Within GGA-PBEsol, roterbärite (BiCuPdSe₃) is found to have an average volume per atom of 22 Å3/atom. Experimentally, it has a volume of 22.66 Å³/atom (diffraction). Within r²SCAN, cubic Al₄Co₃Pt [Im3̄m, no. 229] is found to have a crystallographic density Dx of 8.114 g cm⁻³, an average nearest-neighbor distance of 2.517 angstrom, a lattice parameter along the a axis of 5.813 angstrom, an average nearest-neighbor distance around Co (CN = 8) of 2.517 angstrom and an average nearest-neighbor distance around Pt (CN = 8) of 2.517 angstrom. orthorhombic NbO₅V [Pmn2₁, no. 31] was studied in GGA-PBEsol, where its calculated widest DOS gap near the Fermi level EF equals 1.699 eV and its calculated E_gap (HOMO-LUMO) equals 1.699 eV. Within PBEsol+D3, hexagonal Al₂AsInP₂ [P6₃mc, no. 186] is found to have a mh* (harmonic average over directions) of 0.232 m0. Within r²SCAN, a neutral Al-on-Rh antisite in La2Rh3Al [R-3m] (24-atom cell) is found to have an electronic DOS in a window of about ±0.4 eV centered on the Fermi energy of 0.501 states/eV per atom. Within HSE, Sb substituting for Se in Sr5Se4Te [I4/m] (1 in 16) is found to have a lattice parameter along the a axis of 10.09 angstrom, a c-axis lattice parameter of 6.403 angstrom, an avg. dopant–NN distance (6 neighbors) of 3.297 angstrom and a change in average atomic volume of 1.240 %. The (010) surface plane of monoclinic CoFe₃Mn [Cm, no. 8] (7.9 Å thick film) was studied in GGA-PBEsol, where its calculated band gap Eg equals 0.0 eV. Within r²SCAN, neutral interstitial lanthanum in trigonal La₃S₂Se [P3̄m1, no. 164] (calculated in a cell of 24 atoms) is found to have a maximum displacement of a host atom from its unrelaxed position of 0.373 angstrom. Within WC, a neutral vacant lutetium site in orthorhombic B₂CLu [Pbam, no. 55] (calculated in a cell of 32 atoms) is found to have an electronic DOS in a window of about ±0.4 eV centered on the Fermi energy of 0.182 states/eV per atom. Within HSE, orthorhombic C₂F₃La₃O₉Si [Amm2, no. 38] is found to have a calculated band gap Eg of 6.7 eV. orthorhombic ordered Na₂.₅Li₀.₅BiO₄ [Cmmm, no. 65] was studied in HSE, where its 50th-percentile optical transition energy equals 7.214 eV. The (112̄0) surface plane of trigonal CuMg₆Pd₂ [P3̄m1, no. 164] (4.6 Å thick film) was studied in HSE, where its calculated band gap Eg equals 0.0 eV. Li6Zn5Sn [Immm] was studied in r²SCAN, where its polycrystalline transverse sound velocity equals 2.475 km s⁻¹ and its ΘD (elastic) equals 328.7 K. PbFCl-type FHoS was studied in HSE12s, where its total magnetic moment per atom equals 1.3 μB per atom. Within PET-MAD-S 1.6 (machine-learned potential), tetragonal GaInRh₄TiZn [I4̄m2, no. 119] is found to have a compression modulus of 176 GPa. Within r²SCAN, hexagonal Ni₃Si₂Sr [P6₃/mmc, no. 194] is found to have an electronic DOS in a window of about ±0.4 eV centered on the Fermi energy of 0.449 states/eV per atom. Within r²SCAN, Sb substituting for Ir in Nb3Ir [Pm-3n] (12.5% Sb) is found to have a lattice parameter along the a axis of 5.165 angstrom, an avg. dopant–NN distance (12 neighbors) of 2.918 angstrom and a change in average atomic volume of 0.879 %. Neutral aluminum on the indium site (site 3 of 4) in orthorhombic ordered In₀.₆₂₅Al₀.₃₇₅As [P222, no. 16] (32-atom cell, chemical potentials of the pure elements) was studied in GGA-PBEsol, where its E_form equals -0.5 eV. Within WC, the (110) surface plane of orthorhombic Sc₂SeSi [Cmcm, no. 63] (7.6 Å thick film) is found to have an electronic DOS in a window of about ±0.2 eV centered on the Fermi energy of 0.793 states/eV per atom. Within GGA-PBEsol, the (110) surface plane of monoclinic Ag₃RbTe₂ [C2/m, no. 12] (8.7 Å thick film) is found to have a VBM depth below vacuum of 3.8 eV. Within r²SCAN, cobalt on the platinum site (site 4 of 4) in tetragonal Fe₂Pt₉Sc [P4/mmm, no. 123] (11.1% Co substitution) (remark: not the ground state) is found to have an electronic DOS in a window of about ±0.4 eV centered on the Fermi energy of 0.548 states/eV per atom, a spin polarisation near the Fermi level of -10.26 %, a total magnetic moment per cell of 11.37 Bohr magnetons and a maximum spin magnetic moment on a single atom of 3.621 Bohr magnetons. Lead on the aluminum site (site 3 of 3) in h-Al₂Ti (1 out of 24) was studied in r²SCAN, where its electronic DOS in a window of about ±0.4 eV centered on the Fermi energy equals 0.435 states/eV per atom. Within HSE, chlorine on the selenium site in tetragonal Al₂MgSe₄ [I4̄2m, no. 121] (1 out of 20) (remark: doubtful: this method may have relaxed the cell to another structure than the given one) is found to have a calculated widest DOS gap near the Fermi level EF of 2.308 eV and a calculated E_gap (HOMO-LUMO) of 0.000 eV. Within r2SCAN+rVV10, the (112̄0) surface plane of hexagonal CsPo [P6₃/mmc, no. 194] (9.3 Å thick film) (remark: doubtful) is found to have a work function φ of 3.2 eV. Within MACE-MPA-0 (machine-learned potential), the (112̄0) surface plane of trigonal CaCl₆CsSb [P312, no. 149] (14.0 Å thick film) is found to have a surface formation energy of 0.2 J/m^2. Within r²SCAN, the (100) surface plane of monoclinic MgSn₂ [C2/m, no. 12] (9.5 Å thick film) is found to have an average nearest-neighbor distance of 3.034 angstrom, a slab thickness between the outermost nuclei of 8.936 angstrom and a shortest interatomic distance d_min of 2.887 angstrom. Within rev-vdW-DF2, a neutral vacant copper site in cubic potassium trifluorocuprate(II) (KCuF₃) [Pm3̄m, no. 221] (40-atom cell, chemical potentials of the pure elements) (remark: doubtful: it includes the strain energy of another functional's geometry) is found to have an E_form of 1.7 eV. Neutral indium on the aluminum site in orthorhombic ordered In₀.₇₅Al₀.₂₅As [Amm2, no. 38] (calculated in a cell of 32 atoms) was studied in DD-PBE0, where its calculated widest DOS gap near the Fermi level EF equals 0.506 eV and its calculated E_gap (HOMO-LUMO) equals 0.506 eV. Within PBEsol+D3, an isolated sheet of trigonal Ag₂I₆Te [P3̄1m, no. 162] (number of layers: 2) is found to have a VBM depth below vacuum of 5.6 eV. The (110) surface plane of half-Heusler RuSbZr (11.1 Å thick film) was studied in GGA-PBEsol, where its surface formation energy equals 1.6 J/m^2. Within HSE, the (110) surface plane of cubic CoGaGe [F4̄3m, no. 216] (11.8 Å thick film) is found to have an electronic DOS in a window of about ±0.2 eV centered on the Fermi energy of 0.404 states/eV per atom. Germanium on the antimony site in trigonal Ba₆PtSb₂ [P31m, no. 157] (1 out of 6) was studied in GGA-PBEsol, where its substitution energy equals 1.1 eV.